{"formula": "N1 Ni8", "sg": "Fm3̄m", "case": "+1.5% uniaxial strain parallel to [001]", "xc": "MACE-MPA-0 (machine-learned potential)", "atomic volume [Å3/atom]": 10}
{"formula": "GeO2", "sg": "C2/m", "xc": "DFT-HSE06", "atomic volume [Å3/atom]": 22, "measured": "GeO2 (P42/mnm): volume = 9.22 Å³/atom (diffraction)"}
{"formula": "F3 Xe1", "sg": "P2₁/c", "xc": "HSE06+D3", "atomic volume [Å3/atom]": 20}
{"formula": "Hf2 N4 Sc3", "sg": "R3̄m", "case": "-0.5% uniaxial strain parallel to [0001]", "xc": "PET-OMat-S (machine-learned potential)", "atomic volume [Å3/atom]": 13}
{"formula": "Br6 Ga1 Pd1", "sg": "P1̄", "xc": "DFT-r2SCAN", "atomic volume [Å3/atom]": 26}
{"formula": "Bi4 Cs1 K2 Rb1 Sr4", "sg": "I4mm", "case": "ε_biax = +1.6% in the (001) plane", "xc": "WC", "atomic volume [Å3/atom]": 47}
{"formula": "CrB-type VB", "sg": "Cmcm", "case": "-3% uniaxial strain along [010]", "xc": "DFT-r2SCAN", "atomic volume [Å3/atom]": 9, "measured": "unstrained VB (Cmcm): volume = 9.43 Å³/atom (diffraction)"}
{"formula": "Fe2Pt7", "sg": "P-31m", "case": "+1% uniaxial strain along [0001]", "xc": "MACE-MPA-0 (machine-learned potential)", "atomic volume [Å3/atom]": 15}
{"formula": "Cr1 Fe2 Ni9", "sg": "P4/mmm", "xc": "SevenNet-l3i5 (machine-learned potential)", "atomic volume [Å3/atom]": 11}
{"formula": "C₁₆H₆N₄O₄", "sg": "P2₁", "case": "pressure: 4.5 GPa", "xc": "r2SCAN+D3(BJ)", "atomic volume [Å3/atom]": 9, "measured": "C16H6N4O4 (P21) at ambient pressure: volume = 10.83 Å³/atom (100 K, diffraction)"}
{"formula": "Ag3 Fe1 Ga2 S5 Se1", "sg": "P1", "xc": "DFT-PBEsol", "atomic volume [Å3/atom]": 21}
{"formula": "Ag3 Al2 In1 Se6", "sg": "I4̄", "xc": "DFT-r2SCAN", "atomic volume [Å3/atom]": 26}
{"formula": "H1 S1 Sc1 Se1", "sg": "Cmc2₁", "xc": "HSE06+D3", "atomic volume [Å3/atom]": 22}
{"formula": "Ca1 La1 Te4 Y2", "sg": "P2/m", "case": "+1.6% uniaxial strain parallel to [001]", "xc": "rev-vdW-DF2", "atomic volume [Å3/atom]": 31}
{"formula": "Li2 Mg1 Na2 Te4 Zn1", "sg": "Cm", "case": "+3.6% uniaxial strain parallel to [010]", "xc": "DFT-PBEsol", "atomic volume [Å3/atom]": 27}
{"formula": "Cr4Ru", "sg": "I4/m", "xc": "MACE-MPA-0 (machine-learned potential)", "atomic volume [Å3/atom]": 12}
{"formula": "Ir2 Pd3 Ru1 Si3", "sg": "Amm2", "xc": "BEEF-vdW", "atomic volume [Å3/atom]": 14}
{"formula": "Co3 Ir1 Ni2 Ru2", "sg": "Pmmm", "case": "ε_biax = +1.5% in the (001) plane", "xc": "DFT-PBEsol", "atomic volume [Å3/atom]": 12}
{"formula": "Ga1 In3 Se4", "sg": "P3m1", "case": "-0.8% uniaxial strain parallel to [112̄0]", "xc": "r2SCAN+D3(BJ)", "atomic volume [Å3/atom]": 28}
{"formula": "Cu2 Ga1 Te4 Zn1", "sg": "Ama2", "xc": "MACE-MPA-0 (machine-learned potential)", "atomic volume [Å3/atom]": 28}
{"formula": "Sr2AlNbO6", "sg": "P4/mmm", "xc": "DFT-PBEsol", "atomic volume [Å3/atom]": 12}
{"formula": "Ta2Nb3Au", "sg": "Cmmm", "xc": "vdW-DF-C09", "atomic volume [Å3/atom]": 17}
{"formula": "Al1 Hg2 Li1 Se4", "sg": "I4̄", "xc": "WC", "atomic volume [Å3/atom]": 26}
{"formula": "F6 Mg1 Mo1", "sg": "P3̄1c", "case": "ε_biax = -0.8% in the (0001) plane", "xc": "DFT-r2SCAN", "atomic volume [Å3/atom]": 13}
{"formula": "Cs2 F6 Si1", "sg": "Fm3̄m", "xc": "SevenNet-l3i5 (machine-learned potential)", "atomic volume [Å3/atom]": 21, "measured": "volume = 19.52 Å³/atom (diffraction)"}
{"formula": "F6 Ni1 Ta1", "sg": "Fm3̄m", "xc": "DFT-PBEsol", "remark": "doubtful", "atomic volume [Å3/atom]": 16}
{"formula": "Ge1 Mg1 Se3 Zn1", "sg": "P3m1", "xc": "DFT-r2SCAN", "atomic volume [Å3/atom]": 21}
{"formula": "C₆H₈I₄Hg₂N₂", "sg": "P1̄", "case": "pressure: 2 GPa", "xc": "r2SCAN+D3(BJ)", "atomic volume [Å3/atom]": 16}
{"formula": "Cu4 Pd3 Rh1", "sg": "I4/mmm", "xc": "MACE-MPA-0 (machine-learned potential)", "atomic volume [Å3/atom]": 14}
{"formula": "As1 Bi1 K6", "sg": "P6̄m2", "case": "ε_biax = +1% in the (101̄0) plane", "xc": "DFT-HSE06", "atomic volume [Å3/atom]": 42}
{"formula": "Pb1 Se2 Te1 Zn2", "sg": "Immm", "xc": "DFT-PBEsol", "atomic volume [Å3/atom]": 23}
{"formula": "C14H14N4O4", "sg": "P-1", "case": "at 2 GPa", "xc": "PET-MAD-S 1.6+D3(BJ) (machine-learned potential)", "atomic volume [Å3/atom]": 8, "measured": "C14H14N4O4 (P-1) at ambient pressure: volume = 9.93 Å³/atom (298 K, diffraction)"}